First-principles data

In6Se3S2 [P21/m, monoclinic] by r2SCAN, on the structure from r2SCAN+rVV10, of the electrons alone, at long wavelengths -> refractive index in r2SCAN 3.225, birefringence in r2SCAN 0.408
AgCdAlTe3 [Cm, monoclinic] by r2SCAN, on the structure from HSEsol, of the electrons alone, at long wavelengths -> refractive index in r2SCAN 2.773, birefringence in r2SCAN 0.037
K2HgSnTe4 [I-42m, tetragonal] by r2SCAN, on the structure from HSEsol, of the electrons alone, at long wavelengths -> refractive index in r2SCAN 2.807, birefringence in r2SCAN 0.594
CdRh2O4 [Fd-3m] by r2SCAN, on the structure from r2SCANh, of the electrons alone, at long wavelengths -> refractive index in r2SCAN 2.728, birefringence in r2SCAN 0.000
GaAl3Sb4 [P-43m, cubic] by r2SCAN, on the structure from HSEsol, of the electrons alone, at long wavelengths -> refractive index in r2SCAN 3.327, birefringence in r2SCAN 0.000
CsEr2Cu3Se5 [Cmcm, orthorhombic] by r2SCAN, on the structure from HSEsol, of the electrons alone, at long wavelengths -> refractive index in r2SCAN 2.809, birefringence in r2SCAN 0.163
cubic sodium tungstate by r2SCAN, on the structure from r2SCANh, of the electrons alone, at long wavelengths -> refractive index in r2SCAN 1.652, birefringence in r2SCAN 0.000; vs observed: refractive index = 1.679 (powder, at 589 nm, grain immersion)
KSbS2 [C2/c] by r2SCAN, on the structure from HSE06+D3, of the electrons alone, at long wavelengths -> refractive index in r2SCAN 2.367, birefringence in r2SCAN 0.657
ScSbTe3 [R3m, rhombohedral] by r2SCAN, on the structure from r2SCAN+rVV10, of the electrons alone, at long wavelengths -> refractive index in r2SCAN 4.239, birefringence in r2SCAN 0.768
MgHgO2 [R-3m] by r2SCAN, on the structure from r2SCAN, of the electrons alone, at long wavelengths -> refractive index in r2SCAN 2.199, birefringence in r2SCAN 0.261
Pb3TiO5 [P21] by r2SCAN, on the structure from r2SCANh, of the electrons alone, at long wavelengths -> refractive index in r2SCAN 2.235, birefringence in r2SCAN 0.089
SnSb4O12 [Pbcn, orthorhombic] by r2SCAN, on the structure from r2SCAN, of the electrons alone, at long wavelengths -> refractive index in r2SCAN 1.836, birefringence in r2SCAN 0.093
LaTeF [P63/mmc, hexagonal] by r2SCAN, on the structure from r2SCAN, of the electrons alone, at long wavelengths -> refractive index in r2SCAN 2.664, birefringence in r2SCAN 0.139
Cu2SiTe3 [Cc, monoclinic] by r2SCAN, on the structure from r2SCANh, of the electrons alone, at long wavelengths -> refractive index in r2SCAN 3.741, birefringence in r2SCAN 0.376
lithium bismuthate [Pccn, orthorhombic] by r2SCAN, on the structure from r2SCANh, of the electrons alone, at long wavelengths -> refractive index in r2SCAN 2.324, birefringence in r2SCAN 0.071
FeSi-type RuSi [P213] by r2SCAN, on the structure from r2SCAN0, of the electrons alone, at long wavelengths -> refractive index in r2SCAN 5.836, birefringence in r2SCAN 0.000
InAl3Sb4 [P-43m, cubic] by r2SCAN, on the structure from HSEsol, of the electrons alone, at long wavelengths -> refractive index in r2SCAN 3.293, birefringence in r2SCAN 0.000
BeSnAsP [Cc, monoclinic] by r2SCAN, on the structure from r2SCANh, of the electrons alone, at long wavelengths -> refractive index in r2SCAN 3.246, birefringence in r2SCAN 0.124
YAl3N4 [Cm, monoclinic] by r2SCAN, on the structure from HSE06, of the electrons alone, at long wavelengths -> refractive index in r2SCAN 2.237, birefringence in r2SCAN 0.073
Ga2GeSe [I-42d] by r2SCAN, on the structure from HSE06, of the electrons alone, at long wavelengths -> refractive index in r2SCAN 3.536, birefringence in r2SCAN 0.102